First-principles data

tetragonal W₄VGe₃ in I4/mcm by DFT (r2SCAN) → magnetic moment 0.00 μ_B/atom
monoclinic Ir₅Mn in P2/m by DFT (r2SCAN) → mass density 20.00 g/cm³, E_hull (compound itself excluded from the hull) 18 meV per atom, cohesive energy 6.64 eV atom⁻¹, DOS at the Fermi level 0.77 per eV per atom
tetragonal Ag₃Li₉As₄ in I-42m by hybrid DFT (HSE06) → calculated direct band gap 1.09 eV, calculated SOC-corrected band gap 1.01 eV
orthorhombic Zn₂Ir₄NaKGe₄ in Pmma by r2SCAN+rVV10, with faces that a learned potential relaxed and DFT didn't → 5 nm particle formation energy from slabs optimized with a machine learning potential rather than DFT -0.189 eV atom⁻¹
trigonal AlMg₃CuTe₅ in P3m1 by r2SCAN+rVV10 → shear modulus G 23 GPa, modulus of elasticity in tension 61 GPa
tetragonal Be₂GeO₄(1 0 1) in I-42d by DFT (r2SCAN) → surface energy γ 1.27 J/m2
monoclinic Mg₄Sr₃ON₄(1 0 -3) in P2/m by DFT (r2SCAN) → ionization potential (IP) 2.98 eV
fcc elemental mercury(1 1 1) in Fm-3m by DFT (r2SCAN) → surface energy γ 0.18 J/m2
monoclinic AlAu(1 0 0) in P2₁/m by DFT (LDA) → surface energy γ 0.64 J/m2
orthorhombic Al₂Sr₂O₅ in Pbam by DFT (r2SCAN) → magnetic moment 0.00 μ_B/atom
monoclinic IrSiSe in P2₁/c by DFT (r2SCAN) → mass density 9.55 g/cm³, cohesive energy 5.42 eV atom⁻¹
Ti4Sn14IrSbO40 in P-1 by r2SCANh → atomic volume 11.6 Å³ per atom
MgMo2O4 in Fd-3m by r2SCAN+U → shear modulus G 43 GPa, modulus of elasticity in tension 118 GPa
tetragonal InPd₅Ti₃ in P4/nmm, interstitial C by DFT (r2SCAN) → interstitial carbon binding energy 0.68 eV, ΔV_rel(C_i) 8.3 Å^3, change in the cell's net magnetic moment due to a single carbon interstitial 0.00 μB
monoclinic Ca₈Ni₁₅SiO₄₀ in Pm by r2SCANh → mass density 3.83 g/cm³, E_hull (compound itself excluded from the hull) 156 meV per atom
KSnIBr2 in Pnma by DFT (r2SCAN) → shear modulus G 7 GPa, modulus of elasticity in tension 18 GPa
cubic Ti₆ZrHfN₈ in Fm-3m by DFT (r2SCAN) → atomic volume 10.2 Å³ per atom
Ca3PbO in P63/mmc by hybrid DFT (HSE06) → atomic volume 23.7 Å³ per atom; vs observed: Ca3PbO (Pm-3m): volume 22.77 Å³/atom (diffraction)
Pb2MgZn7Sn2O8 in P1, (001) surface by DFT (r2SCAN) → r2SCAN E_ads(H₂O, molecular) -1.13 eV
monoclinic NiHN₃O₉(1 0 0) in Pc by r2SCAN+U+rVV10 → surface energy γ 0.08 J/m2
Ta5Se2 in I4/mmm by optB86b-vdW → mass density 13.43 g/cm³, E_hull (compound itself excluded from the hull) 3 meV per atom, DOS at the Fermi level 0.64 per eV per atom
hexagonal InRuThH₂ in P6₃/mmc by DFT-PBEsol → formation energy per atom -0.38 eV atom⁻¹
YBiO4 in P4/nbm by the study of doping limits (r2SCAN, against HSE06's band edges) → p-type Fermi-level pinning energy above the valence-band maximum 1.22 eV, n-type dopability limit below the conduction-band minimum (CBM) -0.26 eV
triclinic InPtSi₄P₃ in P1 by DFT-PBEsol → atomic volume 18.3 Å³ per atom